1. AsSbSTe₂ (space group R3m): PBE+D3(BJ) atomic volume 26.5 A^3/atom
2. wurtzite HgS, uniaxial strain ε = -2.4% along [11-20]: DFT (LDA) calculated energy gap 0.00 eV [lab value: unstrained HgS (P3221): band gap = 2.0 eV]
3. B2 NiAl (space group Pm-3m), with the lattice vectors of RuAl: RPBE (remark: doubtful) average Fermi velocity 6.449 10⁵ m/s
4. TiSi₃O₈ (space group C2): DFT-r2SCAN calculated energy gap 4.83 eV
5. Cs2SnPbCl6 (space group P4/mmm), +2% biaxial strain in the (001) plane: DFT-PBE direction-averaged hole mass m_h (harmonic mean) 0.161 m_0, energy difference ΔE with respect to the unstrained lattice 5.868 meV/atom, mean in-plane stress (negative in compression) 1.229 GPa
6. LiAg (space group P3m1), uniaxial strain ε = +3% along [11-20]: DFT-PBE calculated energy gap 0.00 eV
7. CdHgSSe (space group P3m1): MACE-MPA-0 (machine-learned potential) C44 11.59 GPa, Hill-averaged Poisson ratio 0.357, polycrystalline longitudinal elastic wave velocity v_l 3.168 km s⁻¹, polycrystalline transverse sound velocity 1.496 km s⁻¹, θ_D^el 163.8 K
8. Pt: rVV10 C44 54.93 GPa [lab value: C44 = 77 GPa (extrapolated to 0 K)]
9. MgCdPb₂O₄ (space group P4mm), at p = 2 GPa: rev-vdW-DF2 calculated lowest direct band-gap energy E_dir 1.393 eV
10. wurtzite InN (space group P63mc), -4.5% biaxial strain in the (10-10) plane, other dimensions held: DFT-PBE (remark: doubtful: the gap is so narrow that the bands may be crossed or inverted) calculated energy gap 0.02 eV [lab value: unstrained InN (P63mc): band gap = 0.7 eV (photoluminescence)]
11. Ti₅SiN₈ (space group F-43m): mBJ conduction-band effective mass 0.43 m_0
12. ordered Ru₂Si₀.₅Ge₀.₅ (space group P-6m2): optB86b-vdW electronic DOS in a window of about ±0.2 eV centered on the Fermi energy 1.358 states/eV per atom, spin polarization P close to the Fermi level -18.35 %, largest local spin magnetic moment μ_spin 0.394 μB
13. Cr2PI (space group Pmn21), +2% uniaxial strain along [001], other dimensions held: SevenNet-l3i5 (machine-learned potential) (remark: doubtful) energy difference ΔE with respect to the unstrained lattice 4.089 meV/atom, stress along the uniaxial loading direction (positive for tension) 3.486 GPa
14. BN (space group Fmm2), uniaxial strain ε = +1.2% along [100]: rev-vdW-DF2 wavenumber of the lowest-lying optical phonon at the Brillouin zone centre (negative if imaginary) 746.1 cm^-1
15. NbMoN₂ (space group P-3m1), -1% equibiaxial strain in (0001): r2SCAN+rVV10 electronic DOS in a window of about ±0.2 eV centered on the Fermi energy 0.383 states/eV per atom, average Fermi velocity 6.189 10⁵ m/s
16. karrooite (MgTi₂O₅) (space group Cmcm), -2% equibiaxial strain in (001): GFN1-xTB (tight binding) energy difference ΔE with respect to the unstrained lattice 7.171 meV/atom, mean in-plane stress (negative in compression) -5.927 GPa
17. PdS₂ (space group Pa-3), with the lattice vectors of PdSe₂: revTPSS electronic DOS in a window of about ±0.4 eV centered on the Fermi energy 0.628 states/eV per atom
18. Zn3SeTe2 (space group P3m1): DFT-r2SCAN formation energy from the elements -0.63 eV atom⁻¹
19. β-Cu₂HgI₄ (space group I-42m), +2.4% equibiaxial strain in (100): DFT (LDA) calculated lowest direct band-gap energy E_dir 0.761 eV [lab value: Cu2HgI4 (I-42m): band gap = 1.96 eV (film, optical measurement)]
20. PbSiO₄ (space group Cmmm): DFT-PBEsol atomic volume 10.8 A^3/atom
21. Ga3AlP4 (space group P3m1), -2% uniaxial strain along [0001]: DFT-PBEsol lattice parameter a 3.853 Å, lattice parameter c 12.39 Å, density 3.751 g cm⁻³, average nearest-neighbour interatomic distance 2.341 Å, shortest bond length from P to its first coordination sphere 2.338 Å, maximum first-shell P–neighbour separation r_max 2.351 Å
22. WSSe, sheet: r2SCAN+SOC (remark: doubtful) valence band maximum below the vacuum level 5.05 eV
23. Hf₂Zr₃NbN₆ (space group P3m1): DFT-PBEsol formation energy from the elements -1.77 eV atom⁻¹
24. HgZnSSe (space group R3m), +2% equibiaxial strain in (0001): CHGNet 0.3.0 (machine-learned potential) (remark: without LO-TO splitting) highest-frequency Γ mode without LO–TO splitting 200 cm^-1